compound	space group	system	lab value	method	remark	result
Sn2PbGeSe2Te2	Pm, #6	(001) biaxial strain, ε = +1.6%	-	HISS	-	calculated band gap 0.82 eV
CuAgAl2S2Se2	P1, #1	-	-	evGW0@r2SCAN	-	calculated band gap 2.38 eV
SiO2 (silicon(IV) oxide)	C2, #5	(010) biaxial strain, ε = -0.8%	-	SevenNet-0+D3(BJ) (machine-learned potential)	-	frequency of the lowest Γ-point optical mode (negative values denote imaginary frequencies) 32.10 cm-1
GaP (gallium monophosphide)	P63/mmc, #194	at 2 GPa	GaP (F-43m) at ambient pressure: volume 20.24 Å³/atom (diffraction)	DFT-HSE06	-	cell volume per atom 16.5 Å^3/atom
Pt7Cu	Fm-3m	-	-	DFT-HSE06	-	formation enthalpy -0.12 eV per atom
ScInGa2N4 (scandium indium gallium nitride)	R-3m, #166	(0001) biaxial strain, ε = -2.4%	-	PET-OMAD-S (machine-learned potential)	-	strain energy per atom 19.63 meV atom⁻¹; mean in-plane stress (negative in compression) -12.75 GPa
Cd4STe3	P3m1, #156	-	-	DFT-r2SCAN	-	formation enthalpy -0.59 eV per atom
Sc5Y3N8 (scandium yttrium nitride)	R-3m, #166	-	-	DFT-PBEsol	-	C44 145.7 GPa; Poisson's ratio (Voigt–Reuss–Hill average) 0.201; polycrystalline longitudinal elastic wave velocity vl 8.698 km s⁻¹; polycrystalline shear wave velocity 5.319 km s⁻¹; Debye temperature from elastic constants 757.2 K
KHg2InSe4 (potassium mercury indium selenide)	I222, #23	-	-	DFT-r2SCAN	-	electron effective mass 0.27 m_e
SrZnCuGe2 (strontium zinc copper germanide)	I-4m2, #119	-	-	DFT-HSE06	-	cell volume per atom 19.5 Å^3/atom
Ni5Ag intermetallic	P4/mmm, #123	-	-	EAM (force field)	without LO-TO splitting	maximum zone-center phonon frequency (no LO-TO splitting) 294 cm-1
Ga2AlNAs2	Cm, #8	-	-	MS-PBEl	doubtful: it includes the strain energy of another functional's geometry	formation enthalpy -0.32 eV per atom